Simulation summary

- barium indium selenide (BaIn2Se4) [I422]: hybrid DFT (HSE06) calculated minimum direct band gap 2.86 eV [lab value: BaIn2Se4 (Fddd): band gap 2.62 eV (single crystal, 11 K, optical energy gap)]
- KCuH2 [I4/mcm]: r²SCAN+rVV10 ΔEf -0.1 eV atom⁻¹
- intermetallic CoRh9 [C2/m]: DFT (r2SCAN) magnetic moment per atom 0.0 μB/atom
- LuSF [P4/nmm]: DFT (r2SCAN) mean atomic volume 15 Å³/atom [lab value: LuSF (R-3m): volume 18.72 Å³/atom (diffraction)]
- CdSbS2Br [C2/m]: DFT (r2SCAN) ΔEf -0.6 eV atom⁻¹
- palladium indium boride (Pd6In2B) [P-62m]: DFT (r2SCAN) shear elastic modulus 39 GPa, tensile modulus 108 GPa
- yttrium palladium germanide (Y3PdGe2) [Pnma]: DFT (r2SCAN) maximum on-site magnetic moment 0.09 μB, magnetic polarization J 0.06 T, modulus of the electron spin polarization P(EF) 11 %, min(E_non-FM) − EFM 21 meV per magnetic atom
- lanthanum gold sulfide (LaAuS) [Pnma]: r²SCAN+rVV10 mass per unit volume 8.01 g/cm³, cohesive energy per atom 5.27 eV atom⁻¹
- IrSb2 [P21/c]: hybrid DFT (HSE06) calculated minimum direct band gap 1.08 eV
- NbNS4 [P-1]: r²SCAN+rVV10 ΔEf -0.6 eV atom⁻¹
- Ac2SnSe3 [P-4m2]: hybrid DFT (HSE06) ΔEf -1.8 eV atom⁻¹
- intermetallic Y4Mg3Co2 [P2/m]: DFT (r2SCAN) magnetic moment per atom 0.0 μB/atom
- rubidium gold phosphide (RbAu3P6) [P2/m]: DFT (r2SCAN) bulk modulus B 33 GPa
- ZnTh2HfP2N8 [P1]: DFT (r2SCAN) mean atomic volume 14 Å³/atom
- CrTh(PO4)2 [P-1]: r²SCAN+U ΔEf -2.9 eV atom⁻¹
- B2 MgAu [Pm-3m]: derived from the RPA on formation and cohesion (on PBEsol's orbitals) E_form(RPA) normalised by the number of Mg atoms -1.19 eV
- HgAuSBr [Pbcm]: r²SCAN+rVV10 magnetic moment per atom 0.0 μB/atom
- intermetallic LaNi4Cu [P-6m2]: DFT (r2SCAN) mean atomic volume 14 Å³/atom
- SbSeI [Pnma]: hybrid DFT (HSE06) calculated minimum direct band gap 1.36 eV
- InSiI5 [C2/c]: r²SCAN+rVV10 magnetic moment per atom 0.0 μB/atom
- potassium copper fluoride (KCu2F6) [Ima2]: DFT (r2SCAN) mean atomic volume 14 Å³/atom
- intermetallic ErMg3 [Fm-3m]: DFT-PBE (remark: 4f moments left out) magnetic moment per atom 0.0 μB/atom
- IO3 (diiodine hexaoxide) [R-3]: r²SCAN+rVV10 mass per unit volume 5.85 g/cm³, formation energy ΔEcp relative to the most competing phases 189 meV atom⁻¹, cohesive energy per atom 2.57 eV atom⁻¹
- Mn2GeO4 (manganese orthogermanate) [I-4]: r²SCAN+U maximum on-site magnetic moment 4.06 μB, magnetic polarization J 0.00 T, min(E_non-FM) − EFM -80.2 meV per magnetic atom
- Cd2SiTe4 [P-42m]: HSEsol mean atomic volume 33 Å³/atom
- cesium manganese fluoride (Cs3MnF5) [P6_3/mcm]: r²SCAN+U magnetic moment per atom 0.0 μB/atom
- Rb8As2Te9 [P-1]: r²SCAN+rVV10 magnetic moment per atom 0.0 μB/atom
- rubidium iron bromide (RbFeBr4) [I4_1/a]: r²SCAN+rVV10 mean atomic volume 35 Å³/atom
- ZrNCl [R-3m]: r²SCAN+rVV10 calculated minimum direct band gap 2.43 eV [lab value: smallest direct gap 3.4 eV (at an unstated temperature, by optical absorption)]
- potassium copper titanium sulfide (KCuTi2S4) [R-3m], spin polarization neglected: DFT (r2SCAN) ΔEf -1.3 eV atom⁻¹
- Na2La2Fe2Cl3 [P-3m1]: DFT-PBE mass per unit volume 4.27 g/cm³, formation energy ΔEcp relative to the most competing phases 0 meV atom⁻¹, cohesive energy per atom 3.96 eV atom⁻¹, density of states at the Fermi energy 0.30 per eV per atom
- CrO2 (chromium dioxide) [R-3m]: r²SCAN+U mean atomic volume 11 Å³/atom [lab value: CrO2 (P42/mnm): volume 9.50 Å³/atom (diffraction)]